Simulation summary

We ran r2SCAN, quasi-harmonic to first order on Th2TiGeO8 in I-4m2 and found that its r²SCAN orientation-averaged coefficient of linear thermal expansion at 300 K is 2.4 10⁻⁶/K, its mean α_L (r²SCAN, 300–1000 K) is 3.3 10⁻⁶/K and its average Grüneisen parameter at 300 K (r2SCAN) is 0.54.
We ran r2SCAN on Ba2SeCl3 in #139 and found that its theoretical band gap E_g is 2.30 eV.
We ran PBE on KVN2 in I-42d and found that its E_form is -0.76 eV atom⁻¹.
We ran r2SCAN on perovskite-type Rh3LaB and found that its E_form is -0.73 eV atom⁻¹.
We ran HSE06 on ScAlB2O6 in C2/c and found that its theoretical E_g (direct) is 6.44 eV.
Experimentally, NaCl (Fm-3m) has a volume of 22.43 Å³/atom (298 K, diffraction). Experimentally, NaCl (NaCl type, Fm-3m) has a formation enthalpy of -413 kJ/mol (298 K). When table salt in #2 is calculated with the learned potential PET-MAD, at its own relaxed structure and not DFT's, the volume V after geometry optimisation with a machine-learned force field is 34.82 Å³/atom, the formation energy from a machine learning potential at its own optimized geometries is -2.011 eV atom⁻¹ and the energy relative to competing phases from a machine-learning potential at its own optimized geometries is 92 meV atom⁻¹.
When sodium lanthanum sulfide in #166 is calculated with HSE06, on the structure from r2SCAN+rVV10, the high-frequency dielectric constant (HSE06) is 4.66.
We ran HSE06 on AuRb3S in #194 and found that its theoretical band gap E_g is 2.62 eV.
When RbPaSe3 in Pm-3m is calculated with HSE06, the theoretical E_g (direct) is 1.60 eV and the theoretical fundamental gap including spin–orbit effects is 1.27 eV.
When silver difluoride in #136 is calculated with r2SCAN, the net magnetization is 0.00 μ_B/atom.
We ran an optimally tuned hybrid with spin-orbit coupling on CsH4F5 in #43 and found that its theoretical band gap E_g is 13.49 eV.
We ran HSE06 on Pb2OI2 in #72 and found that its theoretical band gap E_g is 2.80 eV.
When Be4Mn2As2Te3 in #119 is calculated with r2SCAN, the crystallographic density D_x is 5.01 g cm⁻³, the decomposition energy ΔE_d (compound minus competing phases) is 43 meV atom⁻¹ and the cohesive energy per atom is 3.49 eV atom⁻¹.
When ThMgF6 in #225 is calculated with HSE06, the theoretical E_g (direct) is 9.18 eV.
When Ta3V2B3 in P63/mcm is calculated with PBE, the mean atomic volume is 12.1 Å³/atom.
We ran r2SCAN+rVV10 on Mg3BaRbAs3 in #129 and found that its crystallographic density D_x is 4.09 g cm⁻³, its decomposition energy ΔE_d (compound minus competing phases) is 31 meV atom⁻¹ and its cohesive energy per atom is 3.21 eV atom⁻¹.